tetragonal Pd2PtSc (P4/mmm), at 15 GPa by rev-vdW-DF2 → volume 14.7 Å³/atom
monoclinic AlB5P5As (Pm) by r2SCAN → volume 13.4 Å³/atom
CaAl2C2 (P-3m1), -3.6% biaxial strain in the (0001) plane by PBEsol → volume 12.1 Å³/atom
tetragonal ordered MgTe0.5Se0.5 (P4/mmm), 3 + 3 superlattice by PBEsol → volume 23.1 Å³/atom
tetragonal TaBa2S2Se2 (I4/mmm) by r2SCAN → volume 27.3 Å³/atom
rock-salt NaF, +3% biaxial strain in the (111) plane by PBEsol → volume 12.8 Å³/atom; vs expt.: unstrained NaF (Fm-3m): volume 12.49 Å³/atom (341 K, diffraction)
rhombohedral Cd2Mg2KSb3 (R-3m) by PBEsol → volume 29.9 Å³/atom
hexagonal delafossite CuYO2, +0.5% biaxial strain in the (0001) plane by TM → volume 15.4 Å³/atom
rhombohedral PtPdH6 (R-3) by PBEsol → volume 8.1 Å³/atom
trigonal Nb3VC2N2 (P3m1) by BEEF-vdW → volume 10.8 Å³/atom
hexagonal InMoTiC (P63mc) by TM → volume 14.5 Å³/atom
rhombohedral PbVO2 (R-3m), +2% uniaxial strain along [1-100] by PBEsol → volume 14.2 Å³/atom
trigonal Ga2InAs2Sb (P3m1) by r2SCAN → volume 26.8 Å³/atom
monoclinic ordered LaYP0.5Sb0.5Bi (P2/m), +1.2% biaxial strain in the (100) plane by LDA → volume 29.8 Å³/atom
Ba3Ca (Fm-3m) by PBEsol → volume 53.0 Å³/atom
tetragonal ordered V2Te0.75Se0.25 (I4mm) by rVV10 → volume 18.4 Å³/atom